First-principles data

We ran the study of a defect (r²SCAN+rVV10, along one configuration coordinate) on Fe on V's site in V2O5 (C2/m) and found that its defect luminescence FWHM at room temperature is 0.60 eV and its Huang-Rhys factor of the defect is 10.9. We ran r²SCAN+rVV10 on K2P2S6 (Immm, no. 71) and found that its V/N is 25.2 Å^3/atom. When CePdGa6 (P4/mmm, no. 123) is calculated with r2SCAN (remark: the magnetic order is undecided), the maximum local magnetic moment is 1.01 Bohr magnetons, the magnetisation μ_0M is 0.08 T, the magnitude of the spin polarisation P at the Fermi energy is 4 % and the E(lowest non-FM order) − E(FM) is 2 meV per magnetic atom. Measurements on it find a saturation moment per atom of 0.1375 μB (layered tetragonal, single crystal, in a saturating field, 2 K, SQUID magnetization). We ran r2SCAN on Zr3Zn3C(1 1 0) surface (Fd-3m, no. 227) and found that its surface energy per unit area is 2.00 J/m^2.